First-principles data

[PBEsol] SrSn2As2 (space group R-3m, rhombohedral), -0.8% equibiaxial strain in (0001): V/N = 26.9 Å³/atom [measured: unstrained SrSn2As2 (R-3m): volume = 27.27 Å³/atom (diffraction)]
[PBE] ordered ZnS0.5Se0.5 (space group P3m1, trigonal), under 3 GPa pressure (remark: without LO-TO splitting): maximum zone-center phonon frequency (no LO-TO splitting) = 333 cm⁻¹
[PBEsol] Nb2CuAl (space group Pmmm, orthorhombic): min. optical phonon freq. at Γ (imag. as negative) = 111.7 cm⁻¹
[PBEsol] ordered Cd0.5Hg0.5Se0.5Te0.5 (space group P3m1, trigonal): V/N = 31.5 Å³/atom
[PBEsol] SrVPb2 (space group I4/mmm, tetragonal) (remark: without LO-TO splitting): maximum zone-center phonon frequency (no LO-TO splitting) = 209 cm⁻¹
[PBE] YInBN3 (space group C2/m, monoclinic): calculated band gap = 0.00 eV
[PET-OMAD-S (machine-learned potential)] MgPbO2 (space group Amm2), -1.5% biaxial strain in the (010) plane: V/N = 13.8 Å³/atom
[RPBE] Hg3Bi2 (space group P-3m1, trigonal) (remark: doubtful): DOS near EF (about ±0.2 eV) = 0.497 states/eV per atom
[PBE+D3(BJ)] PbZnTe2 (space group P-6m2, hexagonal), under 2 GPa pressure: ΔV/V = -9.237 %
[PBE0] Ba2SnPbO6 (space group Fm-3m): calculated band gap = 1.45 eV
[LDA] Ga2AsCl (space group Pmn2_1, orthorhombic): E_form = -0.56 eV per atom
[HSEsol] ordered Ge0.1Si0.9 (space group I-4, tetragonal), -1.6% equibiaxial strain in (001): calculated direct gap Eg,dir = 1.543 eV
[PBEsol] dhcp Al (space group P6_3/mmc, hexagonal) (remark: doubtful): mean magnitude of the group velocity on the Fermi surface = 13.01 10⁵ m/s
[PBEsol] Co (space group Fm-3m, cubic), ferromagnetically ordered (remark: doubtful): DOS near EF (about ±0.4 eV) = 1.070 states/eV per atom
[PBEsol] LaPt2GeSi (space group Pmm2, orthorhombic), +1.5% equibiaxial strain in (100): V/N = 18.8 Å³/atom
[HSEsol] cubic BP, under uniaxial strain of -1.5% in the [111] direction: calculated direct gap Eg,dir = 4.158 eV [measured: BP (F-43m): smallest direct gap = 4.25 eV (film, photo- and electroreflectance)]
[PBE+D3(BJ)] GaAlSe3 (space group Cm): calculated band gap = 0.77 eV
[rev-vdW-DF2] Bi2Te3-type In2Te3 (space group R-3m), on the lattice of Sb2Te3: DOS near EF (about ±0.2 eV) = 0.389 states/eV per atom
[PET-MAD-S 1.6 (machine-learned potential)] θ-TaN (space group P-6m2, hexagonal): min. optical phonon freq. at Γ (imag. as negative) = 497.0 cm⁻¹
[LDA] Co5Cu (space group P-6m2, hexagonal), -1.5% equibiaxial strain in (0001): magnetization M = 1.27 Bohr magnetons per atom
[PBE+D3(BJ)] Sb2S3 (space group R-3m), +0.75% biaxial strain in the (0001) plane: E_strain = 0.878 meV atom⁻¹, average of the two in-plane principal stresses (tension taken as positive) = 0.799 GPa
[PBEsol] ordered Ta0.375Nb0.625P (space group P3m1, trigonal): calculated band gap = 0.00 eV
[GLLB-SC] AlBN2 (space group P3m1, trigonal), -2% equibiaxial strain in (0001): calculated direct gap Eg,dir = 6.683 eV
[r2SCAN] Sr2HfSnO6 (space group P4/mmm): V/N = 13.7 Å³/atom